{"compound": "ZrCu2Au intermetallic", "space_group": "Fm-3m", "method": "MACE-MPA-0 (machine-learned potential)", "atomic volume [Å3/atom]": 15.8}
{"compound": "rutile-type ZrO2", "space_group": "P4_2/mnm", "system": "-1.5% equibiaxial strain in (001)", "method": "rigid-ion Morse (force field)", "atomic volume [Å3/atom]": 12.6, "observed": "unstrained ZrO2 (P21/c): volume = 11.88 Å³/atom (diffraction)"}